Q: What does GGA-PBE give for Hf2Zr2CN3 in C2/m ((2,2) superlattice)?
A: The N(E) within ~0.4 eV of EF is 0.280 states/eV per atom.

Q: What does r²SCAN+rVV10 give for a 2D sheet of BiSbSeTe2 (bilayer, parallel stacking, Te over Te)?
A: The calculated VBM–CBM gap is 0.76 eV.

Q: What does PBE+SOC give for L10 NiPd ((1,1) superlattice)?
A: The N(E) within ~0.4 eV of EF is 1.531 states/eV per atom and the largest single-site spin moment (m_max) is 0.804 Bohr magnetons.

Task: estimate the GGA-PBEsol result for Ti2TaNbRu4 in P4/mmm ((2,2) superlattice).
Answer: crystallographic density Dx 10.88 g cm⁻³ and mean nearest-neighbor separation 2.649 angstrom

Task: estimate the GGA-PBEsol result for tetragonal WSi2 in I4/mmm.
Answer: N(E) within ~0.4 eV of EF 0.123 states/eV per atom

Task: estimate the GGA-PBEsol result for ScAlB2N4 in P3m1 ((2,2) superlattice).
Answer: cell volume per atom 9.0 Å3/atom

Task: estimate the Stillinger-Weber (force field) result for HgZnSSe in R3m.
Answer: cell volume per atom 24.0 Å3/atom

Task: estimate the DFT-LDA result for CoPdNi2Ge2Si2 in Pmm2 ((1,1) superlattice).
Answer: N(E) within ~0.4 eV of EF 0.271 states/eV per atom

Q: What does PBE+D3(BJ) give for a 2D sheet of ordered In0.5Ga0.5Te (bilayer, parallel stacking, Te above a hollow site)?
A: The interlayer binding energy of the bilayer is 0.311 J m⁻².

Task: estimate the r²SCANh result for cubic SrTiO3 in Pm-3m.
Answer: calculated VBM–CBM gap 2.98 eV
Experiment gives it a band gap of 3.2 eV (powder, photoelectrochemical photocurrent spectrum).

Task: estimate the rev-vdW-DF2 result for a 2D sheet of GeSb2Se4 (bilayer, parallel stacking, Se over Se).
Answer: interlayer binding energy of the bilayer 0.207 J m⁻²

Task: estimate the HSE06@PBE result for a 2D sheet of Bi2S3 (bismuth sulphide) (two monolayers stacked with a 180° twist, sulfur above sulfur).
Answer: ionisation energy 6.64 eV

Task: estimate the PW91 result for In2AlGaP4 in Pc ((2,2) superlattice).
Answer: calculated VBM–CBM gap 1.11 eV
Experiment gives Al0.25Ga0.25In0.5P (alloy, F-43m) a band gap of 2.25 eV (disordered alloy, at direct-indirect crossover composition).

Q: What does GGA-PBEsol give for Y3Ge2F in P-4m2?
A: The N(E) within ~0.4 eV of EF is 0.667 states/eV per atom.

Task: estimate the PET-MAD-S 1.6 (machine-learned potential) result for TaNbCN in P3m1 ((1,1) superlattice).
Answer: cell volume per atom 11.2 Å3/atom

Q: What does GGA-PBE give for RuRhCo2 in P3m1?
A: The net spin moment is 0.75 μ_B/atom.

Q: What does HSE06@PBE give for PbFCl-type BaFI?
A: The calculated VBM–CBM gap is 5.03 eV.

Task: estimate the rSCAN result for AgAuPdSn in Pmn21.
Answer: N(E) within ~0.4 eV of EF 0.360 states/eV per atom

Task: estimate the PBE+D3(BJ) result for a 2D sheet of In2Te3 (indium sesquitelluride) (bilayer, parallel stacking, Te over Te).
Answer: work function Φ 5.30 eV

Task: estimate the HSE06@PBE result for a sheet of In2SeS (two layers, turned 180°, Se over In) (remark: doubtful).
Answer: ionisation energy 6.50 eV

Q: What does revPBE give for PdPtGe2 in Pmc21 ((1,1) superlattice)?
A: The N(E) within ~0.4 eV of EF is 0.297 states/eV per atom.

Q: What does PET-OMat-S+D3(BJ) (machine-learned potential) give for a 2D sheet of Bi2Se3 (dibismuth triselenide) (two monolayers in the same orientation, selenium above bismuth)?
A: The interlayer binding energy of the bilayer is 0.333 J m⁻².

Q: What does DFT-LDA give for Hf2ZrSnH8 in R-3m ((1,1) superlattice)?
A: The N(E) within ~0.4 eV of EF is 0.276 states/eV per atom.

Task: estimate the WC result for MgNb3 in Pm-3n.
Answer: calculated VBM–CBM gap 0.00 eV